Computed values

AsC4Ta4Ti (P63/mmc); r²SCAN; ΔEf -0.73 eV/atom
potassium niobium telluride (KNbTe2) (R-3m); r²SCAN; ΔEf -0.71 eV/atom
intermetallic Zn3In (P-3), no spin; r²SCAN; ΔEf 0.04 eV/atom
cesium potassium phosphide (CsKP2) (P212121); r2SCAN+rVV10; ΔEf -0.56 eV/atom
MnCuGa (Imma); r²SCAN; ΔEf -0.16 eV/atom
In2Mg4O8 (P-1); r²SCAN; ΔEf -2.26 eV/atom
nickel boride (Ni5B3) (Cmcm); r²SCAN; ΔEf -0.28 eV/atom
MnP-type iridium monosilicide (Pnma); revTPSS; ΔEf -0.72 eV/atom [measured: formation enthalpy -128.8 kJ/mol (powder, high-temperature direct synthesis calorimetry)]
MgMn4Ge3 (P4mm); r²SCAN; ΔEf -0.17 eV/atom
In2Se3 (indium sesquiselenide) (P-3m1); r2SCAN+rVV10; ΔEf -0.65 eV/atom [measured: In2Se3 (phase not stated): formation enthalpy -82 kcal/mol (298 K)]
VO2 (vanadium(IV) oxide) (Pmma); r2SCAN+U; ΔEf -2.46 eV/atom [measured: VO2 (monoclinic, P21/c): formation enthalpy -718 kJ/mol (298 K)]
lutetium chromium nitride (Lu2Cr7N9) (P-3m1); HSE06; ΔEf -0.96 eV/atom
F4FeNbO2 (C2/c); r2SCAN+U+rVV10; ΔEf -2.88 eV/atom
P2S4Se (C2); r²SCAN; ΔEf -0.15 eV/atom
titanium niobium telluride (TiNb3Te6) (P6322); r²SCAN; ΔEf -0.63 eV/atom
As2CCa5 (P21/c); r²SCAN; ΔEf -0.86 eV/atom